Calculated properties

compound  space group  case  theory  mean atomic volume [Å^3/atom]  measured
KNaS  P-43m  -  HSEsol  28  -
manganese iodide (MnI2)  Pnma, #62  -  r2SCAN+U+rVV10  34  -
NdTcB2O8  P-1, #2  -  r2SCAN+rVV10  14  -
strontium iron oxide (Sr4Fe4O11)  P4/mmm, #123  -  r2SCAN+U  12  Sr4Fe4O11 (Cmmm): volume = 12.17 Å³/atom (diffraction)
strontium copper sulfide (SrCu2S2)  Fmmm, #69  -  r2SCAN meta-GGA  20  -
cobalt nickel silicide (Co3NiSi2)  P2_1/m, #11  -  r2SCAN meta-GGA  10  -
strontium magnesium lead antimonide (SrMg4PbSb2)  R-3m, #166  NSP calculation  r2SCAN meta-GGA  29  -
K3Ta3O6(BO3)2  P-62m, #189  -  r2SCAN+rVV10  13  volume = 13.02 Å³/atom (diffraction)
chromium monoxide (CrO)  R-3m, #166  -  r2SCAN meta-GGA  11  -
CdI2-type TiCl2  P-3m1  -  r2SCAN+U+rVV10  23  -
intermetallic Cs3AuSn4  P-4m2, #115  -  r2SCAN meta-GGA  45  -
GaTeBr  Pnma, #62  -  r2SCAN+D4  32  -
potassium nickel palladium fluoride (K2NiPdF6)  R32, #155  -  r2SCAN+U  14  -
yttrium monobromide (YBr)  C2/m, #12  -  r2SCAN+D4  29  -
intermetallic V3Rh5  Amm2, #38  -  r2SCAN meta-GGA  14  -
ZnNi4GeO8  F-43m, #216  -  r2SCAN+U  10  -